{"formula": "TiAl3", "sg": "I4/mmm", "xc": "r2SCAN meta-GGA", "formation energy from the elements [eV per atom]": -0.43, "measured": "TiAl3 (DO22, I4/mmm): formation enthalpy = -146.4 kJ/mol (298 K)"}
{"formula": "epsilon-TiH2", "sg": "I4/mmm", "xc": "r²SCAN+rVV10//rev-vdW-DF2", "remark": "not checked against measurements", "formation energy from the elements [eV per atom]": -0.58, "measured": "formation enthalpy = -144 kJ/mol (the most negative of five values that differ by 15%)"}
{"formula": "α-WSi2", "xc": "r²SCAN+rVV10//rev-vdW-DF2", "formation energy from the elements [eV per atom]": -0.33, "measured": "formation enthalpy = -91.8 kJ/mol, or -0.317 eV/atom"}
{"formula": "CsCl-type AlRu", "xc": "RPBE//rev-vdW-DF2", "formation energy from the elements [eV per atom]": -0.63, "measured": "formation enthalpy = -109 kJ/mol (calorimetry)"}
{"formula": "B2 CoAl", "sg": "Pm-3m", "xc": "r²SCAN+rVV10//rev-vdW-DF2 in VASP", "formation energy from the elements [eV per atom]": -0.54, "measured": "formation enthalpy = -26.4 kcal/mol (298 K)"}
{"formula": "Cu2P7", "sg": "C2/m, no. 12", "xc": "rev-vdW-DF2", "remark": "not checked against measurements", "formation energy from the elements (from solid Cu and black phosphorus) [eV per atom]": -0.12}
{"formula": "Pd15P2", "sg": "R-3, no. 148", "xc": "r²SCAN+rVV10//rev-vdW-DF2", "remark": "not checked against measurements; counts from a falsely ferromagnetic state of an element", "formation energy from the elements (from solid Pd and black phosphorus) [eV per atom]": -0.27}
{"formula": "B2 RuSi", "xc": "rev-vdW-DF2", "formation energy from the elements [eV per atom]": -0.58, "measured": "RuSi (phase not stated): formation enthalpy = -84.5 kJ/mol, or -0.438 eV/atom (298 K)"}